hexagonal ZrZnSi (space group P-62m) | TPSS (remark: doubtful: it includes the strain energy of another functional's geometry) | energy of formation -0.6 eV per atom
orthorhombic Ca2GeO4 (calcium orthogermanate) (space group Pbam) | MACE-MPA-0 (machine-learned potential) | volume 12 Å³ per atom [lab value: Ca2GeO4 (Pnma): volume 14.46 Å³/atom (295 K, diffraction)]
orthorhombic InAlAsN (space group Pmm2), (001) in-plane biaxial strain of +0.75% | DFT (PBE) | mean Fermi velocity 7.387 10⁵ m/s | energy relative to the unstrained cell 0.716 meV/atom | mean in-plane stress, positive in tension 0.916 GPa
monoclinic HgMg3S3Te (space group Cm) | SevenNet-l3i5 (machine-learned potential) | volume 26 Å³ per atom
tetragonal Ti4IrCu3 (space group P4/mmm) | revPBE | energy of formation -0.3 eV per atom
FeB-type YPt, uniaxial strain ∥ [001]: -1.2% | DFT (PBEsol) | volume 21 Å³ per atom
orthorhombic Ga2AlAs3 (space group Imm2), uniaxial strain ∥ [010]: +3% | GW (G0W0 from PBE) | calculated band gap 1.5 eV
α-cristobalite silica (space group P41212), uniaxial strain ∥ [110]: -1% | non-SCC DFTB (tight binding) | energy relative to the unstrained cell 0.262 meV/atom | uniaxial stress, positive in tension -0.604 GPa
β-silicon nitride, initial structure: P63 | HSE03 | calculated band gap 5.5 eV [lab value: Si3N4 (amorphous): band gap 5.0 eV (approximate value)]
tetragonal SrCaZrTiO6 (space group P4/n), uniaxial strain ∥ [110]: -2.4% | DFT (PBE) | lattice constant c 8.172 Å | density 4.766 g/cm³ | mean distance to the nearest neighbour 2.090 Å | shortest distance from Sr to its first shell of neighbours 2.576 Å | longest distance from Sr to its first shell of neighbours 2.787 Å | mean transverse strain 0.490 %
Ba2BiTaO6 (space group R-3), -1% uniaxial strain along [0001] | DFT (PBEsol) (remark: doubtful) | hole mass (harmonic mean over directions) 0.406 m_e
trigonal Ge5Si (space group P3m1), +2% biaxial (0001) strain at constant perpendicular cell length | GFN1-xTB (tight binding) | lowest optical phonon at the zone centre (negative if imaginary) 50.78 cm⁻¹
hexagonal Ta2ZrN3 (space group P-62m), same cell size and shape as Ta2NbN3 | DFT (PBE) (remark: without LO-TO splitting) | top optical phonon 740 cm⁻¹
orthorhombic RhCu3 (space group Cmmm), +1.5% biaxial (001) strain at constant perpendicular cell length | DFT (PBE) (remark: doubtful) | mean in-plane stress, positive in tension 5.707 GPa
hexagonal Ga2TeSe (space group P-6m2), P-6m2 ordered phase, 30% dissimilar pairs | PBE+D3(BJ) | calculated band gap 0.2 eV [lab value: GaTe0.5Se0.5 (alloy, monoclinic, C2/m): band gap 1.8 eV (nanostructure, photoluminescence)]
orthorhombic LaSi6 (space group Cmcm) | r²SCAN+D3(BJ) (remark: doubtful: it includes the strain energy of another functional's geometry) | energy of formation -0.1 eV per atom
trigonal InAl3N4 (space group P3m1) | PBE0@PBE | calculated band gap 3.0 eV
tetragonal LaScAl2O6 (space group I-42m) | DFT (PBEsol) | hole mass (harmonic mean over directions) 1.026 m_e
CdI2-type rhodium ditelluride | DFT (PBEsol) | lowest optical phonon at the zone centre (negative if imaginary) 117.6 cm⁻¹
rhombohedral Zn2Ga3AlO8 (space group R-3m), (0001) in-plane biaxial strain of +1.5% | MACE-MPA-0 (machine-learned potential) | volume 11 Å³ per atom
CdSnO2 (space group P-6m2) | HSE06 hybrid DFT | calculated band gap 0.0 eV
hexagonal Sr2Ag2AsPb (space group P-6m2) | DFT (PBE) | density of states within about 0.2 eV of the Fermi level 0.423 states/eV per atom
tetragonal AlInN2 (space group P4/mmm), under 3 GPa pressure | DFT (PBE) | volume 11 Å³ per atom
MnO2 (space group P42nm), -2% biaxial strain in the (001) plane | DFT (PBE) | volume 9 Å³ per atom [lab value: unstrained MnO2 (P42/mnm): volume 9.24 Å³/atom (diffraction)]
monoclinic ScInAl2N4 (space group P2/m), (001) in-plane biaxial strain of -2% | PET-OMat-S (machine-learned potential) | energy relative to the unstrained cell 13.39 meV/atom | mean in-plane stress, positive in tension -10.83 GPa
trigonal Mo2Se3Te (space group P3m1), (0001) in-plane biaxial strain of -0.8% | PBE+D3(BJ) (remark: without LO-TO splitting) | top optical phonon 345 cm⁻¹
rhombohedral CuBi (space group R-3m) | PET-MAD-S 1.6 (machine-learned potential) (remark: doubtful: it relaxed to a cell whose proportions differ from the given one's by over 8%) | volume 22 Å³ per atom
Heusler MnAu2Al | DFT (PBEsol) | volume 16 Å³ per atom
B20 nickel monosilicide, uniaxial strain ∥ [001]: +1.2% | DFT (PBEsol) | volume 11 Å³ per atom [lab value: unstrained NiSi (Pnma): volume 12.15 Å³/atom (diffraction)]
orthorhombic WSnS2Te2 (space group Imm2), (100) in-plane biaxial strain of +0.5% | DFT (PBEsol) | longest distance from Sn to its first shell of neighbours 3.099 Å | strain normal to the (100) plane -0.175 %
orthorhombic Ti2CrN3 (space group Immm) | DFT (PBE) | net moment 0.3 μB per atom
C15 CaPd2, under 3 GPa pressure | SevenNet-l3i5 (machine-learned potential) | lowest optical phonon at the zone centre (negative if imaginary) 62.90 cm⁻¹